{"formula": "tetragonal InNaS2", "sg": "I-42d", "xc": "PBEsol, harmonic", "lowest optical phonon at Γ (negative if imaginary) by PBEsol [cm⁻¹]": 79, "highest phonon at Γ without the LO shift by PBEsol [cm⁻¹]": 326, "lowest phonon among the waves that double the cell (negative if imaginary) by PBEsol [cm⁻¹]": 26, "most imaginary phonon (negative, or 0 if there is none) by PBEsol [cm⁻¹]": 0, "top of the phonon spectrum by PBEsol [cm⁻¹]": 353, "mean phonon frequency by PBEsol [cm⁻¹]": 178, "experiment": "InNaS2 (rhombohedral layered, R-3m): highest zone-centre phonon 293 cm⁻¹ (film, 300 K, Raman)"}
{"formula": "rhombohedral F3GeRb", "sg": "R3m", "xc": "r2SCAN meta-GGA", "density [g/cm³]": 3.61, "energy above competing phases [meV/atom]": 129, "cohesive energy [eV/atom]": 4.03}
{"formula": "monoclinic AuCl4Tl", "sg": "C2/c", "xc": "r²SCAN+rVV10", "lowest optical vibration at Γ [cm⁻¹]": 19, "highest vibration at Γ, with the longitudinal shift [cm⁻¹]": 357}
{"formula": "trigonal BCMoRe", "sg": "P3m1", "xc": "r2SCAN meta-GGA", "density [g/cm³]": 12.05, "cohesive energy [eV/atom]": 6.89, "states at Fermi level [per eV per atom]": 0.234}
{"formula": "trigonal BaCd2P2", "sg": "P-3m1", "xc": "r²SCAN+rVV10", "density [g/cm³]": 5.56, "energy above competing phases [meV/atom]": -85, "cohesive energy [eV/atom]": 3.15}
{"formula": "Pt2TeBr2", "sg": "I-4m2", "case": "temperature: 300, carriers: electrons, doping: 19", "xc": "r2SCAN meta-GGA", "mobility of electrons at 300 K by AMSET along the second-best axis [cm²/(V s)]": 26, "electrons' deformation potential [eV]": 1.5, "electronic permittivity, as AMSET was given it": 7.5}
{"formula": "monoclinic Cr2K2O7", "sg": "Cm", "xc": "r2SCAN meta-GGA", "magnetic moment [μB per atom]": 0.00}
{"formula": "hexagonal GeNbTc2", "sg": "P6_3/mmc", "xc": "r2SCAN meta-GGA", "density [g/cm³]": 9.29, "energy above competing phases [meV/atom]": 270, "cohesive energy [eV/atom]": 5.77, "states at Fermi level [per eV per atom]": 0.79}